Calculated properties

CdZnSrF6 in No. 149 was studied in HSE06 hybrid DFT, where its computed band gap equals 6.49 eV. Within evGW0@r2SCAN, Mg2HgZn3Se6 in P3m1 is found to have a computed band gap of 1.53 eV. TiRh in Cmmm was studied in HISS, where its computed band gap equals 0.00 eV. When TiRh (phase not stated) is measured, the band gap is 0 eV (a metal, no gap). Ga2NP in No. 160 (+2% [1-100] uniaxial strain) was studied in r2SCAN meta-GGA, where its computed band gap equals 0.00 eV. Zn2RbBO3Cl2 in No. 155 was studied in DFT (PBEsol), where its computed band gap equals 3.84 eV. In experiments on it, the optical gap is 6.26 eV (UV absorption). FrOsF6 in R-3m (-2% biaxial strain in the (10-10) plane) was studied in r2SCANh, where its computed band gap equals 3.30 eV. Within HSEsol, PdLi2Sb in No. 216 is found to have a computed band gap of 0.00 eV. Within LAK, HfIrGa in F-43m (on the lattice of HfIrSn) is found to have a computed band gap of 0.00 eV. B7NP6 in R3 (on the lattice of B7NAs6) was studied in SCAN0, where its computed band gap equals 3.33 eV. Al3WHf2 in No. 166 (+3% [0001] uniaxial strain) was studied in HISS, where its computed band gap equals 0.00 eV. CdHgSTe in Pmm2 (+1.6% biaxial strain in the (001) plane, other dimensions held) was studied in PBEsol0 (remark: doubtful: the run may have ended in a false, metastable or unconverged electronic or spin state), where its computed band gap equals 0.19 eV. Within HISS+SOC, HgAg2SiS4 in No. 121 is found to have a computed band gap of 2.14 eV. Ni2Ir3 in No. 12 was studied in DFT (PBEsol), where its computed band gap equals 0.00 eV. Within SG4, BiInRb2 in No. 63 is found to have a computed band gap of 0.00 eV. wurtzite ZnTe in P63mc (+3% biaxial strain in the (11-20) plane, other dimensions held) was studied in DD-RSH-CAM, where its computed band gap equals 2.06 eV. In experiments on ZnTe (P63mc), the band gap is 2.3 eV (nanostructure, micro-photoluminescence of single nanowires at room temperature). Within HSE06 hybrid DFT, InGaSe2 in Cm is found to have a computed band gap of 1.12 eV.